Zr2NiZnGe2 [Immm], -2.4% biaxial strain in the (010) plane, other dimensions held
functional: DFT-PBE
calculated bandgap energy: 0.00 eV

HfTiSe₃Te [P2₁/m]
functional: rev-vdW-DF2
ΔHf: -1.09 eV per atom

niobium phosphide [I4₁md], +3% biaxial strain in the (001) plane
functional: DFT-PBEsol
E_strain: 32.13 meV/atom
direction-averaged in-plane stress σip (positive for tension): 10.95 GPa

NbSiO₄ [Cmmm], at 6 GPa
functional: SCAN
calculated bandgap energy: 0.00 eV

CdHgZn₃Se₅ [Imm2]
functional: PET-MAD-S 1.6 (machine-learned potential)
V/N: 25.2 Å^3/atom

ZnMnSeTe [R3̄m], spins alternating (10-10) planes
functional: DFT (LDA)
V/N: 19.2 Å^3/atom

YSc2InN4 [P2/m]
functional: DFT-PBEsol
V/N: 12.3 Å^3/atom

CdZn₃S₂Se₂ [P3m1], -3.6% biaxial strain in the (0001) plane
functional: WC
average electron effective mass: 0.10 m_0

YMg3Si2 [P6/mmm], at 1 GPa
functional: DFT-r2SCAN
calculated bandgap energy: 0.00 eV

titanium monosilicide [P6₃/mmc]
functional: DFT-r2SCAN
remark: doubtful
electronic density of states near the Fermi level (within about 0.2 eV): 0.345 states/eV per atom

YLaSi₂O₇ [C2]
functional: DFT-PBE
calculated bandgap energy: 4.92 eV

ordered Sn₀.₂₅Si₀.₇₅O₂ [P2/m]
functional: DFT-PBEsol
V/N: 9.0 Å^3/atom

LiLaSb₂ [P4/nmm], -2.25% biaxial strain in the (001) plane, other dimensions held
functional: DFT-PBEsol
average distance from each atom to its closest neighbor: 2.920 Å
shortest La–neighbor distance in the first coordination shell: 3.204 Å
first-shell La bond distance (max.): 3.555 Å

Nb₆PbSn [Pm3̄]
functional: WC
electronic density of states near the Fermi level (within about 0.2 eV): 1.380 states/eV per atom

H₃TeCCl₃ [P2₁/c], +1% uniaxial strain along [010]
functional: r2SCAN+D3(BJ)
V/N: 18.5 Å^3/atom
experiment: unstrained H3TeCCl3 (P21/c): volume 18.84 Å³/atom (diffraction)

ordered PbS₀.₅Se₀.₅ [R3̄m]
functional: HSE06@PBE
calculated direct band gap: 0.591 eV
experiment: PbS0.5Se0.5 (alloy, Fm-3m): band gap 0.33 eV (300 K)